Computed values

Task: estimate the GGA-PBEsol result for Rb [Im-3m] (at 6 gigapascals).
Answer: D(E) averaged from about 0.2 eV below to about 0.2 eV above EF 0.921 states/eV per atom, average Fermi velocity 5.554 10⁵ m/s, directionally averaged bare plasma frequency 4.174 eV and (ρλ)_avg over directions 16.45 10⁻¹⁶ Ω m²
In experiments on Rb (Im-3m) at ambient pressure, the plasma energy is 3.65 eV (from optical plasma edge, core polarisation neglected).

Task: estimate the GGA-PBE result for Si2 Ti1 V1 [P4/mmm].
Answer: D(E) averaged from about 0.2 eV below to about 0.2 eV above EF 0.750 states/eV per atom and average Fermi velocity 2.829 10⁵ m/s

Q: What does r²SCAN give for Al1 Ir1 Rh1 Ti1 [P4mm]?
A: The D(E) averaged from about 0.2 eV below to about 0.2 eV above EF is 0.718 states/eV per atom, the average Fermi velocity is 3.293 10⁵ m/s, the directionally averaged bare plasma frequency is 4.367 eV, the basal-plane Drude plasma energy ħω_p is 5.136 eV, the Drude plasma energy ħω_p along the c axis is 2.108 eV and the (ρλ)_avg over directions is 10.60 10⁻¹⁶ Ω m².

Task: estimate the LDA result for InVNAs [R3m] (remark: doubtful).
Answer: D(E) averaged from about 0.2 eV below to about 0.2 eV above EF 0.894 states/eV per atom and average Fermi velocity 3.291 10⁵ m/s

Task: estimate the GGA-PBE result for δ-TiN (at 1.5 gigapascals).
Answer: D(E) averaged from about 0.2 eV below to about 0.2 eV above EF 0.405 states/eV per atom, average Fermi velocity 7.270 10⁵ m/s, directionally averaged bare plasma frequency 7.908 eV and (ρλ)_avg over directions 5.941 10⁻¹⁶ Ω m²
As measured, TiN (Fm-3m) at ambient pressure has a plasma energy of 7 eV.

Task: estimate the GGA-PBE result for NaCl-type ScS ((111) in-plane biaxial strain of +3%, no out-of-plane cell relaxation).
Answer: D(E) averaged from about 0.2 eV below to about 0.2 eV above EF 0.541 states/eV per atom, average Fermi velocity 7.074 10⁵ m/s, directionally averaged bare plasma frequency 6.406 eV, basal-plane Drude plasma energy ħω_p 6.391 eV, Drude plasma energy ħω_p along the c axis 6.434 eV and (ρλ)_avg over directions 9.017 10⁻¹⁶ Ω m²

Task: estimate the AM05 result for B2 ScCd [Pm-3m].
Answer: D(E) averaged from about 0.2 eV below to about 0.2 eV above EF 1.049 states/eV per atom and average Fermi velocity 3.325 10⁵ m/s

Q: What does GGA-PBEsol give for YAgSb2 [P4/nmm]?
A: The D(E) averaged from about 0.2 eV below to about 0.2 eV above EF is 0.280 states/eV per atom, the Voigt–Reuss–Hill shear modulus is 38.16 GPa, the Young's modulus (Voigt–Reuss–Hill average) is 97.99 GPa, the c11 is 129.5 GPa, the c12 is 65.07 GPa and the c13 is 55.02 GPa.

Task: estimate the GGA-PBEsol result for C3 Ta1 Ti1 V1 [I4mm] (in the TiTaNbC3 lattice).
Answer: D(E) averaged from about 0.2 eV below to about 0.2 eV above EF 0.484 states/eV per atom, directionally averaged bare plasma frequency 5.136 eV, basal-plane Drude plasma energy ħω_p 5.114 eV, Drude plasma energy ħω_p along the c axis 5.179 eV, (ρλ)_avg over directions 9.076 10⁻¹⁶ Ω m² and basal-plane resistivity scaling figure of merit (ρ0λ) 9.284 10⁻¹⁶ Ω m²

Q: What does r²SCAN give for Al1 Cu2 Mo1 [F-43m]?
A: The D(E) averaged from about 0.2 eV below to about 0.2 eV above EF is 0.492 states/eV per atom, the average Fermi velocity is 4.116 10⁵ m/s, the spin polarization P close to the Fermi level is -9.91 % and the highest spin moment of any atom is 1.736 μB.

Q: What does r²SCAN give for Si1 V1 W1 [F-43m]?
A: The D(E) averaged from about 0.2 eV below to about 0.2 eV above EF is 0.607 states/eV per atom, the average Fermi velocity is 3.962 10⁵ m/s, the spin polarization P close to the Fermi level is -19.04 % and the highest spin moment of any atom is 1.522 μB.

Task: estimate the LAK result for hcp Re [P63/mmc] (at 4 gigapascals).
Answer: D(E) averaged from about 0.2 eV below to about 0.2 eV above EF 0.756 states/eV per atom and average Fermi velocity 5.733 10⁵ m/s

Q: What does LDA give for As2 Ca1 Ru2 [I4/mmm]?
A: The D(E) averaged from about 0.2 eV below to about 0.2 eV above EF is 0.301 states/eV per atom.

Q: What does r²SCAN give for Ir1 Pt3 [P-6m2]?
A: The D(E) averaged from about 0.2 eV below to about 0.2 eV above EF is 1.712 states/eV per atom, the average Fermi velocity is 3.170 10⁵ m/s, the directionally averaged bare plasma frequency is 6.774 eV, the basal-plane Drude plasma energy ħω_p is 7.098 eV, the Drude plasma energy ħω_p along the c axis is 6.076 eV and the (ρλ)_avg over directions is 4.962 10⁻¹⁶ Ω m².

Task: estimate the GGA-PBEsol result for anti-CdI2-type Ag2F.
Answer: D(E) averaged from about 0.2 eV below to about 0.2 eV above EF 0.123 states/eV per atom, directionally averaged bare plasma frequency 4.711 eV, basal-plane Drude plasma energy ħω_p 5.461 eV, Drude plasma energy ħω_p along the c axis 2.631 eV, (ρλ)_avg over directions 22.68 10⁻¹⁶ Ω m² and basal-plane resistivity scaling figure of merit (ρ0λ) 16.95 10⁻¹⁶ Ω m²

Task: estimate the AM05 result for AlCu [R-3m].
Answer: D(E) averaged from about 0.2 eV below to about 0.2 eV above EF 0.302 states/eV per atom, average Fermi velocity 9.512 10⁵ m/s, directionally averaged bare plasma frequency 8.214 eV, basal-plane Drude plasma energy ħω_p 8.576 eV, Drude plasma energy ħω_p along the c axis 7.438 eV and (ρλ)_avg over directions 7.753 10⁻¹⁶ Ω m²

Q: What does GGA-PBEsol give for rock-salt LaS [Fm-3m]?
A: The D(E) averaged from about 0.2 eV below to about 0.2 eV above EF is 0.549 states/eV per atom, the average Fermi velocity is 7.191 10⁵ m/s, the directionally averaged bare plasma frequency is 5.866 eV and the (ρλ)_avg over directions is 10.96 10⁻¹⁶ Ω m².

Task: estimate the GGA-PBE result for Cu1 Ir1 W2 [Pmm2].
Answer: D(E) averaged from about 0.2 eV below to about 0.2 eV above EF 0.638 states/eV per atom and average Fermi velocity 4.026 10⁵ m/s

Task: estimate the LDA result for L12 TaCo3 [Pm-3m].
Answer: D(E) averaged from about 0.2 eV below to about 0.2 eV above EF 1.014 states/eV per atom and average Fermi velocity 2.557 10⁵ m/s

Q: What does PW91 give for ζ′-Au5Sn?
A: The D(E) averaged from about 0.2 eV below to about 0.2 eV above EF is 0.248 states/eV per atom.

Task: estimate the WC result for AuGa2 [Fm-3m].
Answer: D(E) averaged from about 0.2 eV below to about 0.2 eV above EF 0.313 states/eV per atom, average Fermi velocity 11.57 10⁵ m/s, c11 92.41 GPa and c12 75.42 GPa

Q: What does optB88-vdW give for B2 RuTi?
A: The D(E) averaged from about 0.2 eV below to about 0.2 eV above EF is 0.266 states/eV per atom and the average Fermi velocity is 7.232 10⁵ m/s.

Q: What does LDA give for Ag3In [P-3m1]?
A: The D(E) averaged from about 0.2 eV below to about 0.2 eV above EF is 0.288 states/eV per atom and the average Fermi velocity is 10.84 10⁵ m/s.

Task: estimate the GGA-PBE result for C54 TiSi2 [Fddd] (at 2 GPa).
Answer: D(E) averaged from about 0.2 eV below to about 0.2 eV above EF 0.370 states/eV per atom

Q: What does LDA give for fluorite-type LaH2?
A: The D(E) averaged from about 0.2 eV below to about 0.2 eV above EF is 0.315 states/eV per atom, the average Fermi velocity is 5.109 10⁵ m/s, the directionally averaged bare plasma frequency is 3.989 eV and the (ρλ)_avg over directions is 16.53 10⁻¹⁶ Ω m².
When LaH2 (Fm-3m) is measured, the plasma energy is 3.88 eV (film, ellipsometry).

Task: estimate the GGA-PBE result for As1 Nb1 Si1 [P4/nmm].
Answer: D(E) averaged from about 0.2 eV below to about 0.2 eV above EF 0.209 states/eV per atom

Q: What does GGA-PBEsol give for C1 N2 Nb1 Zr2 [I4mm]?
A: The D(E) averaged from about 0.2 eV below to about 0.2 eV above EF is 0.302 states/eV per atom, the Voigt–Reuss–Hill shear modulus is 171.3 GPa, the Young's modulus (Voigt–Reuss–Hill average) is 425.2 GPa, the c11 is 484.6 GPa, the c12 is 237.1 GPa and the c13 is 106.6 GPa.

Q: What does r²SCAN give for CaNi2P2 [I4/mmm]?
A: The D(E) averaged from about 0.2 eV below to about 0.2 eV above EF is 0.418 states/eV per atom, the directionally averaged bare plasma frequency is 4.704 eV, the basal-plane Drude plasma energy ħω_p is 4.380 eV, the Drude plasma energy ħω_p along the c axis is 5.291 eV, the (ρλ)_avg over directions is 12.23 10⁻¹⁶ Ω m² and the basal-plane resistivity scaling figure of merit (ρ0λ) is 13.64 10⁻¹⁶ Ω m².

Task: estimate the revPBE result for L12 ScAl3 [Pm-3m].
Answer: D(E) averaged from about 0.2 eV below to about 0.2 eV above EF 0.345 states/eV per atom and average Fermi velocity 6.912 10⁵ m/s

Q: What does optB88-vdW give for C15 Laves phase TaV2?
A: The D(E) averaged from about 0.2 eV below to about 0.2 eV above EF is 1.218 states/eV per atom.

Q: What does GGA-PBEsol give for NaAlSi [P4/nmm]?
A: The D(E) averaged from about 0.2 eV below to about 0.2 eV above EF is 0.143 states/eV per atom, the directionally averaged bare plasma frequency is 1.998 eV, the basal-plane Drude plasma energy ħω_p is 2.430 eV, the Drude plasma energy ħω_p along the c axis is 0.415 eV, the (ρλ)_avg over directions is 56.82 10⁻¹⁶ Ω m² and the basal-plane resistivity scaling figure of merit (ρ0λ) is 38.99 10⁻¹⁶ Ω m².

Q: What does r²SCAN give for Ta1 W3 [Pm-3m] (in the TaCo3 lattice)?
A: The D(E) averaged from about 0.2 eV below to about 0.2 eV above EF is 0.938 states/eV per atom and the average Fermi velocity is 5.165 10⁵ m/s.